Computed values

Q: What does PBE0@PBE give for the (0001) surface of phenacite-type Ge3N4 (4.7 Å film)?
A: The theoretical bandgap energy is 2.08 eV.

Task: estimate the DFT-PBE result for the (0001) surface of hcp Cd in P63/mmc (15.9 Å film).
Answer: theoretical bandgap energy 0.00 eV
Experimentally, bulk Cd (P63/mmc) has a band gap of 0 eV (a metal, no gap).

Q: What does DFT (r2SCAN) give for Na3AgC2O6 in P-6m2, No. 187?
A: The theoretical bandgap energy is 2.12 eV.

Task: estimate the MS2 result for a two-dimensional (2D) nanosheet of 4H-NbSe2 (5 layers).
Answer: theoretical bandgap energy 0.00 eV
In experiments on bulk NbSe2 (P-6m2), the band gap is 0 eV (a metal, no gap).